DFT results

According to a collision-limit estimate on CCSD(T)//PBE0-D3(BJ), the gas-phase reaction [Ga(SiH3)3]2 → 2 Ga(SiH3)3 (remark: not checked against measurements; at the collision or kT/h limit) has a log10 of the upper limit to the high-pressure-limit rate constant (s⁻¹) at 400 °C of 13.1. At the CCSD(T)//ωB97X-D3(BJ) level, the gas-phase dissociative ionization e⁻ + GeMe2Cl → GeMeCl + CH3⁺ + 2 e⁻ (remark: not checked against measurements) shows a thermochemical threshold at 0 K of 11.51 eV. According to r2SCAN+rVV10, monoclinic HfO2 (P21/c) alloyed with Ce at 9.38% of the metal sites (fully relaxed Hf29Ce3O64 supercell, one special quasi-random structure) has a monoclinic angle β of 99.0 ° and a cell volume divided by the number of cation sites of 35.07 Å3. According to rev-vdW-DF2, one H atom adsorbed on bare β-Mo2N-type tetragonal W2N(001) (remark: the surface is metastable, as it has a lower form) has a shortest distance to an W atom at the most stable adsorption site of 1.75 Å, a z_ad − z_top(clean) at the lowest-energy site of 1.59 Å, a Bader charge at the most stable site of -0.40 e and a size of the adatom's Hirshfeld spin moment at its lowest-energy binding site of 0.00 μ_B. According to optB88-vdW//rev-vdW-DF2, CHCCHC(ads) → CCHC(ads) + CH(ads) on Rh(111) (remark: the same calculation in rev-vdW-DF2 missed its lab check; a much lower path may exist) has an activation energy from the adsorbed reactant of 1.32 eV. At the ωB97M-V/SMD//B3LYP-D4 level, the SiON wet-etch step in which HF and H3O⁺ jointly cleave the Si-O bond of the model cluster Si(OSiH3)2(NH2)-OSiH3 in water (explicit solvation by 3 extra waters, 1 molar etchant in preassociated form, associative channel) (remark: this method missed its lab check; probably overstates the barrier, as another protonated group would leave first) shows a ΔG‡ component at 25 °C from the electronic energy in vacuum of 28.3 kJ/mol, an implicit solvation term in ΔG‡ (25 °C) of 12.6 kJ/mol, a zero-point energy contribution to the Gibbs free energy of activation at 25 °C of -3.2 kJ/mol, a thermal contribution to the activation enthalpy (excluding zero-point energy) at 25 °C of -0.3 kJ/mol and an entropy term (-TΔS) of the free energy barrier at 25 °C of 1.5 kJ/mol. According to r2SCAN+rVV10, bis(ethylcyclopentadienyl)ruthenium adsorbed on a full inhibitor layer of (dimethylamino)trimethylsilane (bound by SiMe3(NMe2) → SiC5H14N* + ½ H2; 2.0 per nm²), less one molecule per cell, on clean W(110) (1.48 nm² supercell) (remark: not checked against measurements) has an adsorption energy of the intact molecule, negative when bound of -1.39 eV. According to r2SCAN+rVV10, gadolinium and cerium co-doped monoclinic HfO2 (P21/c) on 6.25% and 3.12% of cation sites respectively, with 1.56% of O sites vacant for charge compensation (fully relaxed Hf29Gd2CeO63 supercell, one special quasi-random structure) (remark: not checked against measurements) has a shortest lattice parameter of the pseudocubic cell of 5.123 Å, a middle pseudocubic lattice parameter of 5.212 Å and a longest pseudocubic lattice parameter of 5.278 Å. According to DFT-r2SCAN, hexagonal Sr7Au3 [P6_3mc] has a lattice parameter along the a axis of 11.084 Å and a unit cell dimension c of 7.242 Å. Experiment gives it a = 11.07, c = 7.161 Å (diffraction). According to transition-state theory on rev-vdW-DF2//r2SCAN+rVV10, the reaction SiH2Cl2(g) → SiHCl2* + H* (dissociative adsorption) at the two atoms of one dimer (bare Si and bare Si) on clean Si(001)-2x1, one subsurface As just under the site (2.36 nm² surface cell) (remark: r2SCAN+rVV10 missed its lab check on barriers) has a lg(r/s⁻¹) per free surface site, gas → TS, 1 Torr, 400 °C of 1.0, a lg(r/s⁻¹) per free surface site, gas → TS, 1 Torr, 600 °C of 1.1, a lg(r/s⁻¹) per free surface site, gas → TS, 1 Torr, 800 °C of 1.2, a lg(r/s⁻¹) per free surface site, gas → TS, 1 Torr, 1000 °C of 1.3, a log k (base 10, s⁻¹) referenced to the adsorbed state, T = 400 °C of 9.9 and a log k (base 10, s⁻¹) referenced to the adsorbed state, T = 600 °C of 10.4. According to binary-encounter-Bethe (BEB) theory on Hartree-Fock orbitals with an ωB97M-V threshold, gaseous SnF2(OH) (name: difluoro(hydroxo)tin) (remark: not checked against measurements) has a Maxwellian electron-impact ionization rate coefficient at T_e = 2 eV of 5.7e-17 m³/s, a Maxwellian electron-impact ionization rate coefficient at T_e = 3 eV of 5.7e-16 m³/s, a Maxwellian electron-impact ionization rate coefficient at T_e = 5 eV of 4.8e-15 m³/s and a Maxwellian electron-impact ionization rate coefficient at T_e = 10 eV of 3.2e-14 m³/s. According to ωB97M-V//ωB97X-D3(BJ), the gas-phase dissociation ZnMe(OtBu)⁺ → Zn(OtBu)⁺ + CH3 (remark: not checked against measurements) has a reaction energy for dissociation at 0 K of 2.57 eV. At the binary-encounter-Bethe (BEB) theory on Hartree-Fock orbitals with an ωB97M-V threshold level, gaseous RhCp(CO)(SMe2) (name: carbonyl(cyclopentadienyl)(dimethyl sulfide)rhodium) (remark: not checked against measurements; Hartree-Fock's electronic state may differ from DFT's) shows a 8 eV total electron ionisation (EI) cross-section of 0.397 Å², a 10 eV total electron ionisation (EI) cross-section of 1.20 Å², a 12 eV total electron ionisation (EI) cross-section of 2.58 Å², a 15 eV total electron ionisation (EI) cross-section of 5.06 Å², a 20 eV total electron ionisation (EI) cross-section of 10.5 Å² and a 30 eV total electron ionisation (EI) cross-section of 19.1 Å². According to ωB97M-V/SMD//B3LYP-D4 with no outer waters, the aqueous equilibrium [Ru(NH3)5(H2O)]²⁺ + NH3 ⇌ [Ru(NH3)6]²⁺ + H2O (remark: this method missed its lab check; the method's mean absolute error on like measurements is 8.1 log units) has a log10 of the complex formation constant at 25 °C of 6.2 and a standard Gibbs free energy of reaction at 25 °C of -35.3 kJ/mol. According to DFT-HSE06, In on Ga's site in zinc-blende GaP [F-43m] (neutral) has a shortest In–P distance around In (×4) of 2.50 Å and a k_stretch(In–P) for the 4 nearest P atoms of 7.2 eV/Å². At the PBEsol + Landauer transport level, Si at the Σ17 (410)[001] symmetric tilt grain boundary in fcc Cu (replacing Cu, 3.79 solute atoms per nm²) (remark: the same calculation in r2SCAN missed its lab check on pure metals' clean boundaries; may not be converged) shows a segregation-induced change in GB specific resistance of 0.164 fΩ m², an area-specific resistance of 0.292 fΩ m², an electron reflection coefficient R (mean) of 25.0 % and a Landauer conductance divided by cross-sectional area of 0.8543 ×10¹⁵ S/m².